compound, space group, system, functional, remark, result, experimental value
trigonal CrLiPBr, "P3m1, no. 156", "Te_Br, 1 in 9", PBEsol, -, net spin moment of the cell 26 μB; largest spin moment on one atom 2.913 μB, -
cubic zirconium oxide sulfide, "P2_13, no. 198", "(001)-oriented surface, 11.4 Å film", HSE06, -, calculated band gap 2.95 eV, -
ReFe3, P63/mmc, "(10-10) surface, 8.7 Å film", r2SCAN, doubtful, work function 4.76 eV, -
trigonal Mn3SeTe2, "P-3m1, no. 164", "V_Mn^0 (next to 3 Se and 3 Te), 24-atom cell", PBEsol, -, mean outward shift of the defect site's first shell of neighbours 0.030 Å; largest shift of a host atom 0.066 Å, -
orthorhombic NiRuGe2, "Pmc2_1, no. 26", "(010)-oriented surface, 18.5 Å film", PBEsol, -, work function 4.41 eV, -
InGaAlSb3, P1, "neutral In vacancy (site 2 of 2), 24-atom cell, from the pure elements", SCAN, doubtful: it includes the strain energy of another functional's geometry, formation energy 2.50 eV, -
6R-CaSi2, R-3m, "(11-20) surface, 5.8 Å film", RPBE, -, work function 3.26 eV, -
rhombohedral lithium gallium diselenide, "R3m, no. 160", "(11-20)-oriented surface, 6.1 Å film", optB88-vdW, -, electron affinity 4.43 eV, -
tetragonal ZrGeSb, "P4/nmm, no. 129", "(101)-oriented surface, 6.9 Å film", MACE-MPA-0 (machine-learned potential), -, surface energy 1.06 J/m², -
NbMoCN, P3m1, "neutral Mo-on-Nb antisite, 36-atom cell", PBE, -, mean outward shift of the defect site's first shell of neighbours -0.033 Å; largest shift of a host atom 0.035 Å, -
Ta2NbC3, P-3m1, -, PET-MAD-S 1.6 (machine-learned potential), -, shear modulus (Hill average) 132.9 GPa; Young's modulus (Hill average) 336.4 GPa; elastic constant C11 410.4 GPa; elastic constant C12 127.5 GPa; elastic constant C13 182.9 GPa; elastic constant C33 349.3 GPa, -
tetragonal InScN2, "P4/nmm, no. 129", "V_Sc^0, 32-atom cell", PBEsol, doubtful, net spin moment of the cell 1.034 μB; largest spin moment on one atom 0.137 μB, -
MoW, -, "(001) film, about 10 Å thick ({211} on the underlying cubic axes), with Ge for the outermost W", PBEsol, -, mean distance to the nearest neighbour 2.656 Å; height between the outermost atoms 8.730 Å; distance from a replaced site to the nearest atom of the rest of the film 2.614 Å, -
trigonal ZnMgO2, "P3m1, no. 156", "(11-20)-oriented surface, 6.5 Å film", r²SCAN+rVV10, -, electron affinity 3.24 eV, -
rhombohedral indium gallium zinc oxide, "R3m, no. 160", "(11-20)-oriented surface, 6.6 Å film", PBEsol, -, electron affinity 4.79 eV, -
wurtzite zinc telluride, "P6_3mc, no. 186", "(10-10)-oriented surface, 14.8 Å film", SevenNet-0+D3(BJ) (machine-learned potential), -, surface energy 0.41 J/m², "ZnTe (F-43m): surface energy 0.56 J/m² ((110) face, fracture energy, fracture experiments)"
triclinic Au2AgRb3C6N6, "P-1, no. 2", -, PBE, -, mean electron effective mass 0.81 electron masses, -
WZ aluminium arsenide, -, "(10-10)-oriented surface, 7.0 Å film", HSE03, -, calculated smallest direct gap 2.241 eV, "bulk AlAs (zincblende, F-43m): smallest direct gap 2.95 eV (300 K)"
tetragonal Ni2CaAs2, "I4/mmm, no. 139", "Si_As, 1 in 10", LDA, -, density of states within about 0.4 eV of the Fermi level 0.561 states/eV per atom, -
O1-lithium titanium disulfide, -, -, RPBE, -, density of states within about 0.4 eV of the Fermi level 0.450 states/eV per atom, -
orthorhombic NiGe, Pnma, "(010) surface, 5.2 Å film", PBEsol, -, mean distance to the nearest neighbour 2.310 Å; distance between the film's outermost nuclei 3.367 Å; shortest distance between two atoms 2.306 Å, -
Ti2CS MAX phase, -, -, r2SCAN, -, lattice constant a 3.206 Å; lattice constant c 11.23 Å, "a = 3.204, c = 11.211 Å (hexagonal 211 MAX phase, ceramic)"
monoclinic NiPt5V2Si8, "Pm, no. 6", -, PBEsol, -, formation energy -0.60 eV per atom, -
monoclinic Cu7InO4, "C2/m, no. 12", "In_Cu^0 (site 2 of 4), 36-atom cell, from the pure elements", optB88-vdW, doubtful: it includes the strain energy of another functional's geometry, formation energy 0.13 eV, -
face-centered cubic gold, -, "(111)-oriented surface, 4.7 Å film", rSCAN, -, work function 5.49 eV, "work function 5.3 eV (single crystal, (111) face)"
Mg2B2O5, P-1, "Ga substituting for Mg (site 2 of 2), 12.5% Ga", PBE, -, lattice constant a 3.188 Å; lattice constant b 6.243 Å; lattice constant c 9.393 Å; mean distance from the doped site to its 6 nearest neighbours 2.247 Å; change in volume per atom 2.494 %, -
hexagonal SnCu3, "P6_3/mmc, no. 194", "(0001)-oriented surface, 6.4 Å film", PBEsol, -, surface energy 1.16 J/m², -
monoclinic ZnCdCl4, "P2/m, no. 10", -, PET-OMat-S+D3(BJ) (machine-learned potential), -, volume 23.3 Å³ per atom, -
InGaAlAs3, Imm2, "(010) surface, 8.3 Å film", r²SCAN+D3(BJ), -, surface energy 0.83 J/m², -
rhombohedral NbHfCN, "R3m, no. 160", "Hf_Nb^0, 28-atom cell, from the pure elements", PBEsol, -, formation energy -1.11 eV, -
orthorhombic Sc3LaGe4Si4, "C222, no. 21", -, PBE, -, volume 19.8 Å³ per atom, -
trigonal Al3Ga5InSb3As6, "P31m, no. 157", -, PET-OMAD-S (machine-learned potential), -, bulk modulus 58 GPa, -